Cs3Ho2Br9 (R-3c): theory against experiment

Volume. Experiment gives 35.69 Å³/atom (diffraction). Calculations give 35.73 Å³/atom with r2SCAN+rVV10.